Simulation summary

Al₃Sc₄N₇ (#160) by r2SCAN => calculated minimum direct band gap 1.795 eV
Cd3Zn3S2Te4 (Cm), +1% biaxial strain in the (001) plane by LC-ωPBE => calculated minimum direct band gap 5.919 eV
AlInBAs₃ (#8) by evGW0@r2SCAN => calculated minimum direct band gap 1.307 eV
trigonal Se (#152), -3% biaxial strain in the (0001) plane by HSE06+D3(BJ) => calculated minimum direct band gap 1.472 eV [experiment: unstrained Se (P3221): smallest direct gap = 1.95 eV (at an unstated temperature)]
scheelite-type ScVO4 (I41/a), +1.5% biaxial strain in the (001) plane, other dimensions held by WC => calculated minimum direct band gap 2.308 eV [experiment: unstrained ScVO4 (I41/amd): optical gap = 3.49 eV (77 K, lowest band of the luminescence excitation spectrum)]
ZnCa₂NAs (#11) by HSE06 => calculated minimum direct band gap 1.743 eV
NbTa₂K₃O₉ (#164) by evGW0@PBEsol => calculated minimum direct band gap 3.682 eV
PdLiCsF₆ (#149) by r2SCAN => calculated minimum direct band gap 2.829 eV
AlScN₂ (#10) by AM05 => calculated minimum direct band gap 0.636 eV
BTaO₄ (#216) by HSEsol => calculated minimum direct band gap 6.478 eV, Hill-averaged shear modulus GH 40.28 GPa, Hill-averaged Young's modulus 110.9 GPa, Poisson's ratio (Voigt–Reuss–Hill average) 0.376, longitudinal wave velocity of the polycrystalline aggregate 7.173 km/s, vt (polycrystal) 3.196 km/s
AlGaB₃N₅ (#160), +1.5% biaxial strain in the (0001) plane, other dimensions held by HSEsol => calculated minimum direct band gap 5.021 eV, E_strained − E_unstrained 7.419 meV/atom, half-trace of the in-plane stress tensor (compression negative) 9.974 GPa
Ga₂PBi (#122) by HSE12s+SOC => calculated minimum direct band gap 0.236 eV
SbNO (P32) by HSE06 => calculated minimum direct band gap 2.460 eV
Zn₂LiNaCs₂Se₄ (#21) by HSE06 => calculated minimum direct band gap 2.677 eV
CsBeAs (P63/mmc) by DD-RSH-CAM+SOC => calculated minimum direct band gap 1.530 eV
GaAgSe₂O₈ (#12), -3% biaxial strain in the (001) plane by r2SCAN+D3(BJ)-ATM => calculated minimum direct band gap 2.194 eV
TlRbCs₂Cl₄ (#139) by r2SCAN0 => calculated minimum direct band gap 5.963 eV
SrCaZn2Cl8 (I-4), +5.4% shear strain between [001] and [110] by optB86b-vdW => calculated minimum direct band gap 4.377 eV
Mg2GaBiO6 (R3) by QSGW => calculated minimum direct band gap 4.000 eV
SrMg2N2 (P-3m1), +1.5% uniaxial strain along [1-100] by HSE06 => calculated minimum direct band gap 2.818 eV
wolframite-type ScTaO4 (P2/c), -2% uniaxial strain along [010] by HSE12s+SOC => calculated minimum direct band gap 6.200 eV, E_strained − E_unstrained 2.802 meV/atom, axial stress under uniaxial loading (tensile positive) -3.903 GPa
BiGaZn₂O₆ (#146) by LMBJ => calculated minimum direct band gap 1.592 eV
GaBr₂I (#2), at 2 GPa by LDA => calculated minimum direct band gap 2.127 eV
AgP₂ (#14), +2% biaxial strain in the (100) plane by GW (G₀W₀@r2SCAN) => calculated minimum direct band gap 1.252 eV
chalcopyrite ZnGeP₂, -1.5% biaxial strain in the (001) plane by AM05 => calculated minimum direct band gap 1.453 eV [experiment: unstrained ZnGeP2 (I-42d): smallest direct gap = 2.39 eV (300 K, reflectance spectra)]
Al₃GaAs₂PSb (#6), +1% biaxial strain in the (001) plane, other dimensions held by r2SCAN+D3(BJ) => calculated minimum direct band gap 0.538 eV
Ti₂HfSiO₈ (#35), at 3 GPa by LDA => calculated minimum direct band gap 1.643 eV
Ga2AlP3 (P3m1), +2% biaxial strain in the (0001) plane, other dimensions held by r2SCAN => calculated minimum direct band gap 1.974 eV
GeS₂ (#122), -1.5% biaxial strain in the (001) plane by TASK => calculated minimum direct band gap 3.636 eV
NbInO₄ (#13), at 8 GPa by HSE06 => calculated minimum direct band gap 5.153 eV
Zn₂CdS₂Se (#156) by evGW0@r2SCAN => calculated minimum direct band gap 2.553 eV
cinnabar-type HgSe (P3221), -1.5% biaxial strain in the (11-20) plane by HSE06+D3(BJ) => calculated minimum direct band gap 1.280 eV, E_strained − E_unstrained 2.481 meV/atom, half-trace of the in-plane stress tensor (compression negative) -1.113 GPa [experiment: unstrained HgSe (F-43m): band gap = 0.0 eV (zero-gap material)]